DFT results

At the DFT (PBEsol) level, In2HfBr2I4 in C2/m (remark: doubtful) shows a m_e* of 0.91 m₀. At the DFT-LDA level, InZn in Fd-3m shows an average volume per atom of 19.7 A^3/atom. According to DFT (PBEsol), MnAu2Ga in No. 225 has a net magnetization of 0.97 μ_B/atom. At the r2SCAN+rVV10 level, CsSbTeO6 in No. 149 shows an average volume per atom of 17.9 A^3/atom. At the r2SCAN50 level, silicon phosphide (SiP) in No. 164 ((0001) biaxial strain, ε = +0.5%) shows a calculated band gap E_g of 3.03 eV. Experimentally, unstrained SiP (Cmc21) has a band gap of 1.71 eV. At the r2SCAN meta-GGA level, TiPtZn in P4/nmm shows an out-of-plane (c-axis) ρλ product of 14.59 10⁻¹⁶ Ω m². According to DD-PBE0, CsKLi2ZrSe4 in No. 3 has a calculated minimum direct band gap of 4.179 eV. According to r2SCAN meta-GGA, BaCo2F6 in P-31m (+1.6% uniaxial strain along [11-20]) has a maximum atom-resolved spin moment of 2.699 Bohr magnetons, a strain energy of 0.494 meV atom⁻¹ and a uniaxial tensile stress (negative in compression) of 0.650 GPa.